Calculated properties

Crystal	Symmetry	Method	Remark	Heat of formation [eV/atom]	expt.
Au4GaHg3Mg4	P-43m, no. 215	AM05	-	-0.2	-
C3GePb3Sn	Amm2, no. 38	vdW-DF-cx	doubtful: it includes the strain energy of another functional's geometry	1.2	-
Cd2HgTe5Zn2	R3m, no. 160	HSE06 hybrid DFT	-	-0.5	-
Ag4LiI5	R-3m	r²SCAN+SOC	doubtful: it includes the strain energy of another functional's geometry	-0.6	-
AgCa2Si	Fm-3m, no. 225	DFT (PBEsol)	-	-0.4	-
Cu2Si	Immm	DFT (PBEsol)	-	-0.1	-
AgAuTi4Zr6	I4/mmm, no. 139	PET-MAD-S 1.6 (machine-learned potential)	-	-0.1	-
KAgZn3S2O2	Cm	r2SCAN meta-GGA	-	-1.0	-
BaMg2P2	I4/mmm, no. 139	r2SCAN meta-GGA	-	-1.1	-
CuZn2Zr3	P4/mmm, no. 123	DFT-LDA	-	-0.2	-
Al2BiGa2P3	P3m1, no. 156	r2SCAN meta-GGA	-	-0.4	-
CaPbTe2	R-3m, no. 166	WC	doubtful: it includes the strain energy of another functional's geometry	-1.0	-
GeZn	C2/m, no. 12	MS0	doubtful: it includes the strain energy of another functional's geometry	0.2	-
Ag2CdSe4Si	I-42m, no. 121	rMS-RPBEl	-	-0.3	-
Be4Zn4S5Se3	P3m1	SCAN+rVV10	doubtful: it includes the strain energy of another functional's geometry	-1.0	-
Nb2MoAl9	Fmmm	DFT (PBEsol)	-	-0.4	-
Cu3Sc4	R-3m, no. 166	HSE06 hybrid DFT	doubtful: it includes the strain energy of another functional's geometry	-0.1	-
Ge4TiV	C2/m, no. 12	optB88-vdW	doubtful: it includes the strain energy of another functional's geometry	-0.1	-
orthorhombic B2Ru	-	RPA@r²SCAN	-	-0.3	-
MgZn3Si2S8	R-3m	DFT (PBEsol)	-	-0.7	-
CsGaInO4Rb	P2/m, no. 10	r²SCAN+D3(BJ)	-	-1.7	-
dolomite-type C2MgO6Sr	-	r2SCAN meta-GGA	-	-2.4	-
GaPdSn	F-43m, no. 216	r²SCAN+D3(BJ)-ATM	-	-0.4	-
In3Ni2	P-3m1, no. 164	r²SCAN+rVV10	-	-0.2	formation enthalpy -104 kJ/mol (at 298 K)